SevenNet-0 (machine-learned potential) gives Pb3CdSe2Te2 (R-3m) an elastic constant C44 of 26.72 GPa, a Voigt-Reuss-Hill Poisson ratio ν_VRH of 0.339, an aggregate compressional wave velocity V_P of 2.846 km s⁻¹, an isotropic aggregate V_S of 1.403 km s⁻¹ and an elastic-constant Debye temperature T_D of 149.9 K.
PBEsol predicts that Ga₂ZnCu₂S₅ (#8) has a V/N of 18.5 Å³ per atom.
r²SCAN predicts that W₄MgCa₃O₁₆ (#5) has a V/N of 12.5 Å³ per atom.
HSE06 predicts that CsTaSb2O8 (C2/m) has a calculated E_g of 4.37 eV.
PBEsol predicts that Ni₃Pd₃Fe₂ (#47) (-2% biaxial strain in the (001) plane) has a maximum distance from Fe to its first-shell neighbors of 2.671 Å and a strain perpendicular to the (001) plane of 2.377 %.
TASK gives GaCsTe₂ (#40) an electron effective mass of 1.11 m₀.
rev-vdW-DF2 gives AuCl3 (P21/c) (+1.5% shear strain between [001] and [010]) a 50th-percentile optical transition energy of 3.809 eV, an E_strained − E_unstrained of 0.215 meV/atom and a shear stress τ of 0.174 GPa.
rev-vdW-DF2 predicts that La₂GeCl₂ (#166) has a direction-averaged hole mass m_h (harmonic mean) of 0.822 m₀.
HSE06 gives W₅CoTa₄ (#123) (on the lattice of Ta4NbW5) a magnetic moment of 0.21 μB/atom.
TM predicts that In₂CdO₄ (#111) has a V/N of 17.4 Å³ per atom. In experiments on In2CdO4 (Fd-3m), the volume is 13.75 Å³/atom (diffraction).
HSE06 gives Mg2V3O8 (C2/m) (-3% biaxial strain in the (001) plane) a maximum spin magnetic moment on a single atom of 0.978 μB, an E_strained − E_unstrained of 14.54 meV/atom and a direction-averaged in-plane stress σ_ip (positive for tension) of -7.338 GPa.
PET-OMAD-S (machine-learned potential) gives rock-salt CaO (Fm-3m) (+1.2% uniaxial strain along [110]) a V/N of 13.6 Å³ per atom. As measured, unstrained CaO (Fm-3m) has a volume of 13.92 Å³/atom (298 K, diffraction).